First-principles data

formula	symmetry	case	functional	remark	ω_max(Γ) [1/cm]	experimental value
As1 Ga1 In1 P1	R3m, no. 160	-0.75% equibiaxial strain in (0001)	PET-MAD-S 1.6 (machine-learned potential)	without LO-TO splitting	320	-
In2 P3 Tl1	P3m1, no. 156	-	PBE+D3(BJ)	without LO-TO splitting	324	-
tetradymite-type Sb2SeTe2	R-3m, no. 166	+0.8% equibiaxial strain in (0001)	PBE+D3(BJ)	without LO-TO splitting	177	unstrained Sb2SeTe2 (rhombohedral tetradymite-type, R-3m): highest zone-centre phonon 168 cm⁻¹ (300 K, polarised micro-Raman)
AlBN2	P3m1	-1% biaxial strain in the (0001) plane	PET-OMAD-S (machine-learned potential)	without LO-TO splitting	1150	-
AuScZn2	Fm-3m	-	GGA-PBE	without LO-TO splitting	235	-
ordered Ge0.75Si0.25	R3m, no. 160	sheared by +2.4% between the [0001] and [11-20] axes	Tersoff (force field)	without LO-TO splitting	432	-
TiSiC2	R3m	+2% uniaxial strain along [0001], other dimensions held	PET-OMat-S (machine-learned potential)	without LO-TO splitting	706	-
Ba1 Cu2 I1 P1	I4mm, no. 107	-	GGA-PBE	without LO-TO splitting	338	-
α-Zr2N2S	-	under biaxial strain of +2.4% in the (11-20) plane, other dimensions fixed	GGA-PBEsol	without LO-TO splitting	560	-
InGaPSb	Pmm2	on the lattice of InGaAsSb	SevenNet-0 (machine-learned potential)	without LO-TO splitting	257	-
zinc-blende SiGe	F-43m	+1% biaxial strain in the (001) plane	Tersoff (force field)	without LO-TO splitting	445	Si0.5Ge0.5 (diamond-type random alloy, Fd-3m): highest zone-centre phonon 490 cm⁻¹ (film, 300 K, Raman scattering)
Hg2SSe	P3m1	-	GGA-PBE	without LO-TO splitting	224	-
spinel CdCr2S4	Fd-3m, no. 227	-	PET-OMat-S (machine-learned potential)	without LO-TO splitting	371	highest zone-centre phonon 396 cm⁻¹ (cubic spinel, single crystal, Raman scattering)
Co2 Mn3 Ni1	Cmmm, no. 65	-	PET-OMat-S (machine-learned potential)	without LO-TO splitting	279	-
hexagonal-diamond Ge	P63/mmc	-2.25% uniaxial strain along [11-20], other dimensions held	GGA-PBE	without LO-TO splitting	289	unstrained Ge (4-layer polytype, P63/mmc): highest zone-centre phonon 299 cm⁻¹ (powder, Raman)
AlB2-type ScB2	P6/mmm	+2% uniaxial strain along [11-20]	GGA-PBE	without LO-TO splitting	751	-